α-aluminium oxide (No. 167), S atom occupying an O lattice site (SO), total magnetization (μB): 0 for q = +2, 1 for q = +1
functional: r²SCAN + one-dimensional multiphonon theory with HSE06 coupling
remark: one charge is never the lowest (negative U); a lower electronic state was found; one vibration describes it poorly; such values missed their lab check badly, and real capture can be far faster
direct nonradiative multiphonon hole capture cross section at T = 300 K, initial charge state +1: 2.9e-21 cm²

sinoite (disilicon dinitride oxide), F–vacancy complex (FO–VSi), charge -1, spin 1, about C1 symmetry, nucleus: F with 1 Si at 1.58 Å, part of the defect, 3.01 Å from the atom with the most spin
functional: r²SCAN on HSE06 geometries
Voronoi spin population of the atom: 0.000 electrons

gas-phase reaction Mo(OMe)5 → Mo(OMe)4 + OMe
functional: PBE0-D3(BJ)
remark: not checked against measurements; a ground state's spin is unsure
BDE_298: 297.8 kJ mol⁻¹
ΔS_rxn at 298 K and 1 bar: 162 J/(mol K)

near-interfacial V_O in an amorphous HfO₂/Al₂O₃ bilayer, both layers amorphous, a-HfO₂ side, 3.0 Å from interface 2, site with 2 Hf nearest neighbors
functional: r2SCAN
remark: one site in one model; a lower structure may be missing; the same calculation in HSE06 missed its lab check
trap energy ET − EV for the +2/+1 transition, with respect to the a-HfO₂ valence band: 3.01 eV

quartz (silicon(IV) oxide) (No. 154), C–Mg complex (CSi–MgSi), charge -1, spin 1/2, about C1 symmetry, nucleus: C with 3 O at 1.21 to 1.32 Å, part of the defect, 2.55 Å from the atom with the most spin
functional: PBEsol on HSE06 geometries
A_iso(¹³C): -0.23 MHz
anisotropic ¹³C HFC A_aniso (A∥ = A_iso + 2A_aniso): 0.77 MHz
Voronoi spin population of the atom: -0.001 electrons

the first intermediate in the aqueous cleavage of the Ga-O bond of [Ga(OH)3-OSi(OH)3]⁻ (a cluster model of a silicate of Ga) by H3PO4, 3 further explicit waters, etchant at 1 mol/L, a path on which the metal first binds the new group; at this point: with the bond whole and a new group other than water on the metal
functional: B3LYP-D4/C-PCM
Ga–O_LG distance (LG: leaving group): 1.864 angstrom

Σ9 (114)[1-10] symmetric tilt grain boundary in CsCl-type NiAl
functional: PBEsol + Landauer transport
remark: the same calculation in r2SCAN missed its lab check on pure metals' clean boundaries
resistance–area product (RA): 0.503 fΩ m²
average reflection probability R: 33.6 %
Landauer G/A: 0.6684 ×10¹⁵ S/m²

elementary step *AlF + *H → *Al + *HF over Ir(111)
functional: optB88-vdW//rev-vdW-DF2
remark: the same calculation in rev-vdW-DF2 missed its lab check; a lower minimum lies just before the saddle; no saddle was found on the path; the top lies below the separated reactants or products
energy barrier of the proposed pathway from the isolated adsorbed reactants: 2.40 eV

amorphous InGaZnO4 (cooled at 270 K/ps), In atom (bonded to 6 O; to 5 O without the defect; 2.63 Å from the defect) at interstitial H (charge +1; as a hydroxyl; nearest metals Zn at 2.4 Å, Zn at 2.5 Å, Zn at 2.6 Å, Ga at 2.6 Å and In at 2.6 Å)
functional: r2SCAN
remark: such values missed their lab check, which had only other elements; a learned potential made the glass
¹¹⁵In NQCC (C_Q): -122 MHz
asymmetry ηQ of the quadrupole coupling tensor: 0.87

calcium and hafnium co-doped zinc blende AlN, 4.17 at.% Ca and 4.17 at.% Hf on the cation sublattice, zero external stress, random alloy modelled by one Al₄₄Ca₂Hf₂N₄₈ SQS
functional: HSE06 on r²SCAN+rVV10 geometries
remark: not checked against measurements
valence-band-edge shift from the wurtzite phase, referenced to the anions: 0.58 eV
shift of the conduction band minimum from its wurtzite-phase value, referenced to the anions: -1.08 eV

C–H bond scission in CH* to give C* and H* on Rh(111) at a precoverage of 4.0 C/nm², A = 1.01 nm²
functional: r²SCAN+rVV10//rev-vdW-DF2
remark: not checked against measurements; the slab's lower magnetic state isn't used
energy of reaction with all species adsorbed separately: 0.66 eV

the aqueous cleavage of the Zn-O bond of Zn(OH)(H2O)2-OSn(OH)3 (a cluster model of an oxide of In, Ga, Zn or Sn, such as IGZO or ITO) by HF2⁻, 3 further explicit waters, etchant at 1 mol/L, a path on which the metal first binds the new group
functional: LC-ωPBE-D3(BJ)/SMD//B3LYP-D4
remark: this method missed its lab check; includes the metal's uptake of water; the metal may hold too few waters; forms with a further bridge, which can be much lower, were left out
complexation free energy at 25 °C (reactant complex minus separated reactants): -89.6 kJ mol⁻¹
Gibbs free energy of the first transition state (Zn-F bond formation) relative to the separated reactants at 25 °C: -79.9 kJ mol⁻¹
free energy of intermediate 1 (bond not yet cleaved, new ligand other than water bound to the metal) at 25 °C with respect to the separated reactants: -115.5 kJ mol⁻¹
relative free energy of TS2 at 25 °C (Zn-F bond formation, separated reactants taken as zero): -94.9 kJ mol⁻¹
free energy of intermediate 2, with the bond unbroken and a new non-aqua ligand on the metal centre, relative to the isolated reactants at 25 °C: -107.7 kJ mol⁻¹
TS3 free energy vs. free reactants (Zn-O bond rupture, 25 °C): -75.7 kJ mol⁻¹

Ti-site-substituted CaTiO₃ in the perovskite structure (7 Sn per 8 f.u.), SQS, no configurational averaging, zero stress, space group: P1̄
functional: LDA
remark: not checked against measurements
theoretical band gap: 3.15 eV

Ruddlesden-Popper Ba3Zr2O7, stress-free, space group I4/mmm
functional: r²SCAN+rVV10
remark: not checked against measurements; functionals give different space groups
average distance from Ba to its bonded neighbors: 2.897 angstrom
shortest bond distance involving barium: 2.626 angstrom
effective coordination number (ECoN) of Ba: 9.7
maximum displacement d_max of Ba from its ideal site: 0.06 angstrom
average distance from Zr to its bonded neighbors: 2.099 angstrom
shortest bond distance involving zirconium: 2.093 angstrom

bare Cu(111), reaction Ru(dmbd)(CO)3 → Ru(CO)3* + dmbd* (Ru(dmbd)(CO)3 = tricarbonyl(2,3-dimethylbutadiene)ruthenium) at a full inhibitor layer of ethanol (bound by EtOH → C2H5O* + ½ H2; 4.7 per nm²), less one molecule per cell,, 1.48 nm² cell
functional: optB88-vdW//r²SCAN+rVV10
remark: not checked against measurements; the inhibitors move aside, over an unknown barrier
reaction energy with the products still adsorbed, referenced to the separated reactants: -0.94 eV

elemental silicon (Si), Ge interstitial defect (Geᵢ), total magnetization (μB): 0 for q = 0, 1 for q = -1
functional: r2SCAN
remark: one charge would lose its carrier to a band; such energies were too low in their lab check
photon energy of vertical emission on hole capture at charge -1, if radiative: 0.77 eV

amorphous 2:2:1 indium-gallium-zinc oxide, O atom (bonded to 2 In and 1 Ga at 1.81 to 2.45 Å), defect-free, melt-quenched sample 6
functional: HSE06 on r²SCAN geometries
remark: such values missed their lab check; a learned potential made the glass
¹⁷O quadrupole coupling constant (C_Q): 4.73 MHz

amorphous In-Ga-O with In:Ga = 2:1, O atom (neighbours Ga at 1.81 Å (which has 3 O), Ga at 2.08 Å (5 O), In at 2.28 Å (6 O), In at 2.62 Å (6 O); 2.88 Å from the defect) at an O vacancy (charge +1; the missing O was bonded to 2 In and 1 Ga; nearest metals Ga at 1.8 Å, In at 2.2 Å, In at 2.6 Å, In at 3.2 Å and In at 3.4 Å)
functional: HSE06 on r²SCAN geometries
remark: not checked against measurements; a learned potential made the glass; it may ionize in a larger cell; this form is never the stable one in HSE06
Fermi contact coupling A_iso of ¹⁷O: -37.6 MHz
smallest-magnitude principal component of the oxygen-17 hyperfine interaction: -27.1 MHz
¹⁷O hyperfine tensor eigenvalue of second-largest magnitude: -27.8 MHz
principal ¹⁷O HFCC (largest in magnitude): -58.0 MHz

reaction Ru(acac)2(CO)* → Ru(acac)2* + CO* on Ru(10-11), acac: acetylacetonate
functional: rev-vdW-DF2
remark: this method puts whole depositions too far uphill
energy of reaction with all species adsorbed separately: -0.04 eV

gallium(III) antimonide (GaSb) (No. 216), 90° Shockley partial dislocation, Burgers vector 1/6⟨112⟩, line along ⟨110⟩, glide plane (111), core structure: glide set, with the single-period reconstruction, dipole array with cores 21 Å apart
functional: r2SCAN
remark: not checked against measurements; the cell has little or no gap, so it may not be converged
minimum bond angle at the Sb core: 87 degrees
θ_max at the Sb core: 144 degrees

P63mc GaN containing 2.7×10²¹ cm⁻³ of O_N substitutional defects (6.25% of N sites), periodic neutral impurities, r2SCAN lattice of the undoped host, spin-orbit coupling neglected
functional: TASK on r²SCAN geometries
remark: the same calculation in HSE06 missed its lab check
electron optical mass: 0.578 mₑ
unscreened plasma energy ħω_p: 2.56 eV

tetragonal dimolybdenum nitride
functional: r²SCAN+rVV10//rev-vdW-DF2
remark: not checked against measurements; has imaginary modes
ΔEf: -0.37 eV per atom
observed: formation enthalpy -81.9 kJ/mol (at 298 K, by combustion calorimetry)

an O vacancy with added F near the interface of amorphous Al2O3 on amorphous In3GaZn2O8, 2.6 Å into the amorphous In3GaZn2O8 from interface 1
functional: HISS
remark: one site in one model; shallow levels aren't counted
thermodynamically stable charge state for all Fermi levels in the gap of amorphous In₃GaZn₂O₈: 1 e

titanium (Ti) (No. 194), N hopping between interstitial positions, top of the minimum-energy path for diffusion along [001], 5 Ti in the first coordination shell of N
functional: r2SCAN
lower local-mode energy ħω_⊥ of nitrogen transverse to the path (frozen host): 50 meV
upper local-mode energy ħω_⊥ of nitrogen transverse to the path (frozen host): 83 meV